First-principles data

TaV (P4/nmm), 2 + 2 superlattice by PBEsol => phonon resistivity ρph perpendicular to c at room temperature 26.97 μΩ-cm, phonon contribution to the c-axis resistivity at room temperature 30.52 μΩ-cm, electron-phonon coupling parameter 1.281, conduction-electron mean free path at room temperature 1.809 nm; vs measured: Ta0.5V0.5 (alloy, Im-3m): electron–phonon coupling constant = 0.558 (by McMillan's formula, McMillan formula)
LaGaSe2 (P21) by HSE06 => volume 25 A^3/atom
HfIrCoAl (F-43m) by PBEsol => net magnetization 0.2 μ_B/atom
HfNiTi2Si4 (Pm, monoclinic) by PBEsol => ΔHf -0.6 eV per atom
Al2O3 (P6_3/mmc, hexagonal) by RPA@r2SCAN => ΔHf -3.3 eV per atom; vs measured: Al2O3 (phase not stated): formation enthalpy = -1676 kJ/mol (298.15 K)
CsLaS2O8 (P-3m1, trigonal) by SevenNet-0 (machine-learned potential) => ΔHf -2.2 eV per atom
L21 Ru2MnGa by rMS-RPBEl (remark: not the ground state) => calculated band gap 0.0 eV
Cu3SbS4 (P-43m), on the lattice of Cu3AsS4 by HSE06 (remark: doubtful) => calculated min. direct gap 0.664 eV; vs measured: unstrained Cu3SbS4 (famatinite, I-42m): band gap = 0.74 eV (298 K)
ordered Mg0.5Zn0.5S (R3m, rhombohedral), same cell size and shape as MgZnSe2 by HSE06 => calculated band gap 3.0 eV
CuYIn (P6_3/mmc, hexagonal) by r2SCAN => θD^el 300.6 K
BaBi2Se4 (R-3m, rhombohedral) by vdW-DF3-opt1 => volume 30 A^3/atom
Mg2Sn2Se3Te (Cm, monoclinic), -3% biaxial strain in (100), no Poisson relaxation by HSE06 => calculated min. direct gap 1.026 eV
Ta4GaSi (I422, tetragonal), same cell size and shape as Zr4GaSi by HISS => density of states N(E) averaged over approximately EF ± 0.2 eV 0.454 states/eV per atom
Hf6N2O (P-31m), on the lattice of Ti6N2O by LDA => calculated band gap 0.0 eV
ilmenite-type ZnTiO3 (R-3, rhombohedral) by MACE-MPA-0 (machine-learned potential) => ΔHf -2.5 eV per atom; vs measured: formation enthalpy = -309.1 kcal/mol, or -2.681 eV/atom (298 K)
TiNb3CN3 (Pm-3m, cubic) by SevenNet-l3i5 (machine-learned potential) => longitudinal acoustic velocity (polycrystalline average) 7.752 km/s, transverse elastic wave velocity in the polycrystal 3.792 km/s, θD^el 573.8 K